Calculated properties

Calculations on Zr8LiPdAg2 (I4/mmm) with HSE yield an average volume per atom of 20.9 Å³ per atom.
Calculations on nickel disilicide (I4/mcm) with r2SCAN+rVV10 yield an average volume per atom of 12.1 Å³ per atom. As measured, NiSi2 (Fm-3m) has a volume of 13.17 Å³/atom (diffraction).
With PET-OMAD-S (machine-learned potential), we obtain for tungstia (Pm-3m) an average volume per atom of 13.8 Å³ per atom. Experiment gives WO3 (P21/c) a volume of 13.22 Å³/atom (diffraction).
Calculations on MgCuZn₃O₅ (Imm2) with r²SCAN yield an average volume per atom of 11.7 Å³ per atom.
Calculations on Ga₂S₂Te (Cc) with HSE yield an average volume per atom of 26.4 Å³ per atom.
Calculations on Cr₂Co (Fd-3m) (-1.5% biaxial strain in the (111) plane) with r²SCAN yield an average volume per atom of 11.0 Å³ per atom.
Calculations on HfAs2O6F2 (P-3m1) with rVV10 yield an average volume per atom of 15.0 Å³ per atom.
Calculations on Nb₂AuC (R-3m) with MACE-MPA-0 (machine-learned potential) yield an average volume per atom of 15.2 Å³ per atom.
Calculations on CsNaHgS2 (I-4m2) with HSE yield an average volume per atom of 28.5 Å³ per atom.
Calculations on CoNi₅ (P4/mmm) with r2SCAN-L yield an average volume per atom of 10.7 Å³ per atom.
Calculations on zinc-blende Si₀.₅Ge₀.₅ (+0.5% uniaxial strain along [110]) with MACE-MPA-0 (machine-learned potential) yield an average volume per atom of 21.8 Å³ per atom.
Calculations on Sr₂ScNbO₆ (R-3) with r²SCAN yield an average volume per atom of 13.1 Å³ per atom.
With HISS+SOC, we obtain for LaCu₂InO₄ (P-3m1) an average volume per atom of 15.8 Å³ per atom.
With r²SCAN, we obtain for VFeCoGa (F-43m) (-1.6% biaxial strain in the (001) plane) an average volume per atom of 11.5 Å³ per atom.
With r2SCAN+D3(BJ), we obtain for WC-type niobium(III) nitride (P-6m2) an average volume per atom of 10.7 Å³ per atom. In experiments on it, the volume is 10.44 Å³/atom (diffraction).
With PET-OMat-S (machine-learned potential), we obtain for CuAgCdSnS2Te2 (C2) an average volume per atom of 27.9 Å³ per atom.
With LDA, we obtain for Na2TlInBr4 (P2/m) an average volume per atom of 28.4 Å³ per atom.
Calculations on Ir₂AsPO₈ (Imm2) with MACE-MPA-0 (machine-learned potential) yield an average volume per atom of 10.3 Å³ per atom.
Calculations on hexagonal close-packed elemental ruthenium with GGA-PBEsol yield an average volume per atom of 13.3 Å³ per atom. Experimentally, Ru (P63/mmc) has a volume of 13.57 Å³/atom (diffraction).
Calculations on ordered In₀.₅Ga₀.₅N (P-4m2) (+2% biaxial strain in the (100) plane) with r²SCAN yield an average volume per atom of 13.8 Å³ per atom.
With HSE, we obtain for PdSiGe (Pmn21) an average volume per atom of 16.5 Å³ per atom.
Calculations on NbWSiC₃ (P3m1) with rev-vdW-DF2 yield an average volume per atom of 12.4 Å³ per atom.
With HSE, we obtain for Cd2ZnTe3 (P3m1) (-0.5% biaxial strain in the (0001) plane) an average volume per atom of 33.0 Å³ per atom.
Calculations on LuAg₂GaS₄ (I-4) with GGA-PBEsol yield an average volume per atom of 22.8 Å³ per atom.
With r²SCAN, we obtain for Si2CGe (P-4m2) an average volume per atom of 15.1 Å³ per atom.
Calculations on HfNbSi₂C₄ (P3m1) (-0.75% biaxial strain in the (0001) plane) with GGA-PBEsol yield an average volume per atom of 12.4 Å³ per atom.
Calculations on MgPb2SnSe4 (C2/m) (at 3 GPa) with HSE yield an average volume per atom of 25.4 Å³ per atom.
With GGA-PBEsol, we obtain for Cs₂I₂S₅O (Cm) an average volume per atom of 28.7 Å³ per atom.
Calculations on CaBiS₂Br (C2/m) with r²SCAN yield an average volume per atom of 27.6 Å³ per atom.
With vdW-DF3-opt2, we obtain for ordered In₀.₄Al₀.₆P (I-4m2) (at 2 GPa) an average volume per atom of 22.1 Å³ per atom.
With AM05, we obtain for ordered In₀.₂₅Ga₀.₇₅P₀.₅Sb₀.₅ (P-4m2) an average volume per atom of 25.6 Å³ per atom.
With HISS, we obtain for MgTi₂Mo (P4/mmm) an average volume per atom of 17.7 Å³ per atom.